1. Al8Cu6IrRu (#65), +0.5% uniaxial strain along [100]: MACE-MPA-0 (machine-learned potential) volume per atom 13.3 A^3/atom
2. GeSi4C4Sn (#44), -1% biaxial strain in the (001) plane: DFT-PBE volume per atom 12.9 A^3/atom
3. Nb2Zr4C3N3 (#164), +3.6% uniaxial strain along [11-20]: DFT-PBEsol volume per atom 12.0 A^3/atom
4. PtRh (#166): LAK volume per atom 15.3 A^3/atom
5. V2SSe3 (#156), -2% biaxial strain in the (0001) plane: DFT (LDA) (remark: doubtful) volume per atom 17.6 A^3/atom
6. rock-salt zirconium mononitride: vdW-DF-cx volume per atom 12.0 A^3/atom; vs lab value: volume 11.99 Å³/atom (diffraction)
7. SiGe (#194): GFN1-xTB (tight binding) volume per atom 18.6 A^3/atom
8. GaBSb2 (#160): SevenNet-0 (machine-learned potential) volume per atom 22.9 A^3/atom
9. MoV2TaS6 (#146): DFT (LDA) (remark: doubtful) volume per atom 15.8 A^3/atom
10. ZnO (F-43m), +0.8% uniaxial strain along [111]: PET-MAD-S 1.6+D3(BJ) (machine-learned potential) volume per atom 11.7 A^3/atom; vs lab value: unstrained ZnO (P63mc): volume 11.90 Å³/atom (298 K, diffraction)
11. Sn2SSe (#123): DFT-PBEsol volume per atom 25.1 A^3/atom
12. TiHfPb2Se6 (#25): SevenNet-0 (machine-learned potential) volume per atom 29.6 A^3/atom